{"formula": "tetragonal SrLaMg2Rh", "sg": "P4/mmm, tetragonal", "xc": "r2SCAN meta-GGA", "volume [Å³/atom]": 30.0}
{"formula": "monoclinic BaPdZrS3", "sg": "P21/m, monoclinic", "xc": "r2SCAN meta-GGA", "volume [Å³/atom]": 22.4}
{"formula": "Ba3Mg4Ag4", "sg": "Immm", "xc": "r2SCAN meta-GGA", "volume [Å³/atom]": 28.7}
{"formula": "monoclinic Na3BP2O8", "sg": "C2/c, monoclinic", "lab value": "volume = 11.78 Å³/atom (diffraction)", "xc": "r2SCAN meta-GGA", "volume [Å³/atom]": 11.7}